compound; space group; method; calculated bandgap energy [eV]; expt.
LiZrPtIn; F4̄3m; HSE06 hybrid DFT; 1.44; -
AcCdPO; P4/nmm; r2SCAN meta-GGA; 1.62; -
Na4Ga3Ti3O12Cl; P-43n; r2SCAN meta-GGA; 5.00; -
beta-LiAsSe₂; -; HSE06 hybrid DFT; 1.12; band gap = 1.06 eV (powder)
Be₂TaBO₆; Ibam; HSE06 hybrid DFT; 4.94; -
BaTiWO6; Pmc21; HSE06 hybrid DFT; 3.15; -
ScTiNi₂; P4/mmm; r2SCAN meta-GGA; 0.00; -
BeCo2O4; Fd-3m; DD-r²SCANH; 4.08; -